Crystal	Symmetry	System	measured	Method	Result
Au3YSi2	P6/mmm	-	-	DFT-HSE06	K0 117 GPa
L12 Ir3Ti	Pm-3m	under an applied pressure of 2 GPa	Ir3Ti (Pm-3m) at ambient pressure: volume 14.21 Å³/atom (diffraction)	DFT-r2SCAN	mean atomic volume 14.2 A^3/atom
GdKTe2	R-3m	-	-	DFT-PBEsol	single-crystal elastic constant C44 19.54 GPa; max. atomic spin moment ms 6.926 μ_B; Poisson's ratio from the Hill-averaged bulk and shear moduli 0.251; longitudinal acoustic velocity (polycrystalline average) 3.107 km s⁻¹; transverse acoustic velocity vT in polycrystalline form 1.791 km s⁻¹; Debye temperature derived from elastic moduli 181.2 K
Al4Ni3Co	Pmmm	biaxially strained by -1% in the (100) plane	-	MEAM (force field)	mean atomic volume 11.8 A^3/atom